tetragonal ordered Cd0.75Zn0.25Te (001) surface in I-42m, outermost layer half a plane of Cd, subsurface 2 Te, from the bulk band edges / r2SCAN+rVV10 / ionization potential 5.25 eV
Tm3Os in Pnma, (001) surface, ending in Os over Tm / r2SCAN meta-GGA / tensile surface stress averaged over directions -0.7 N/m
LuV0.25Cr0.75O3 in Pnma, random solid solution / r2SCAN+U / formation energy -3.21 eV per atom
cubic NpH2 (neptunium dihydride) in Fm-3m, (111) facet, outermost layer H, subsurface Np / r2SCAN meta-GGA / outer atoms move out from slab middle (H) 0.08 Å
monoclinic lanthanum monosilicate, O self-interstitial, in the growth that favours it most / r2SCAN with HSE06 band edges / formation energy with Fermi level in mid gap 1.60 eV
monoclinic La2ScRhO6 (010) surface in P21/c, outermost layer 2 O, subsurface La / r2SCAN meta-GGA / filled surface states above valence top 0.11 eV / empty surface states below conduction bottom 0.96 eV / tensile surface stress averaged over directions 0.4 N/m
orthorhombic ordered Cd0.25Zn0.75O in Pmn21, Cd monovacancy / HSE06 hybrid DFT / transition level above valence band (+2/+1) 0.40 eV / transition level below conduction band (+2/+1) 1.58 eV / transition level above valence band (+1/-1) 0.60 eV / transition level below conduction band (+1/-1) 1.39 eV / transition level above valence band (-1/-2) 1.07 eV / transition level below conduction band (-1/-2) 0.91 eV
tetragonal CaLa2Mg3 in P4/mmm, dilute Mn impurity / r2SCAN meta-GGA (remark: it replaces Mg; with a chemical potential of -0.23 eV for the replaced atom) / heat of solution from its element 0.29 eV
orthorhombic ZnSiAsP in I212121, Zn monovacancy / DD-RSH-CAM (remark: further charges may be stable) / transition level above valence band (+2/-2) 0.32 eV / transition level below conduction band (+2/-2) 1.53 eV
KInTe2 in I4/mcm, (211) surface, ending in KIn over Te / r2SCAN+rVV10 / outer atoms move out from slab middle (K) -0.03 Å / outer atoms move out from slab middle (In) -0.70 Å
Cu5Sn2S7 in C2, (20-1) surface, ending in half a plane of Cu over S / r2SCAN meta-GGA / mean surface energy 0.48 J/m² / mean tensile surface stress averaged over directions -0.1 N/m
MgCdTe2 in Pmn21, Cd on Te's site / HSE06 hybrid DFT (remark: further charges may be stable) / transition level above valence band (+2/0) 1.34 eV / transition level below conduction band (+2/0) 1.01 eV / transition level above valence band (0/-1) 2.11 eV / transition level below conduction band (0/-1) 0.24 eV
spurrite Ca5Si2O8(CO3), O-site N, site 4e at 0.26 0.7 0.21, in the growth that favours it most / r2SCAN with HSE06 band edges (remark: further charges may be stable) / formation energy with Fermi level in mid gap 1.48 eV
A-type lanthanum sesquioxide, La-site Y paired with a La monovacancy / PBE0 (remark: the host may rearrange around Y_La–v_La(0); the host may rearrange around Y_La–v_La(-1)) / transition level above valence band (0/-1) 1.30 eV
baddeleyite (zirconium(IV) oxide), Zr-site Al / PBE0 / transition level above valence band (0/-1) 1.30 eV
monoclinic BiRuSe in P21/c, Ru monovacancy / r2SCAN with HSE06 band edges (remark: further charges may be stable) / transition level above valence band (+1/0) 0.49 eV / transition level below conduction band (+1/0) 0.45 eV / transition level above valence band (0/-1) 0.60 eV / transition level below conduction band (0/-1) 0.34 eV / transition level above valence band (-1/-2) 0.70 eV / transition level below conduction band (-1/-2) 0.24 eV
tetragonal Dy2Au2In (201) surface in P4/mbm, outermost layer Au, subsurface Dy / r2SCAN meta-GGA / tensile surface stress averaged over directions 0.8 N/m
rhombohedral Al6C3N2 in R-3m / r2SCAN meta-GGA / volume 11.2 Å³ per atom [observed: volume = 11.08 Å³/atom (diffraction)]
InP (indium monophosphide), migration of the S interstitial, q = 0 / r2SCAN meta-GGA / migration barrier (in all three dimensions) 0.91 eV
SnV4S8 in F-43m, (110) surface, ending in S (out of VS) over half a plane of S, V (out of VS), SnV2S4, VS, 2 S, VS and SnV2S4 / r2SCAN meta-GGA / calculated gap at face 0.24 eV
hexagonal Ba4Nb2O9 (10-14) surface in P63/m, outermost layer 3 O, subsurface NbO2, from the bulk band edges / HSE06 hybrid DFT / electron affinity 0.72 eV
hexagonal LaI2F in P63/mmc / r2SCAN+rVV10 / formation energy -2.73 eV per atom
CrB-type molybdenum monoboride (111) surface, outermost layer B, subsurface Mo / r2SCAN meta-GGA / tensile surface stress averaged over directions 4.3 N/m
triclinic AuSeO3 (010) surface in P-1, outermost layer Se, subsurface O, from the bulk band edges / r2SCAN+rVV10 / electron affinity 4.78 eV